Within PBEsol, Al3 Cr1 Ni2 [#123] ((001) in-plane biaxial strain of +1%) (remark: not the ground state) is found to have a mean atomic volume of 12.3 Å³/atom.
C10H6Cl2N2S2 [#2] (at p = 2 GPa) was studied in PBEsol+D3(BJ), where its mean atomic volume equals 10.5 Å³/atom. In experiments on C10H6Cl2N2S2 (P-1) at ambient pressure, the volume is 12.72 Å³/atom (153 K, diffraction).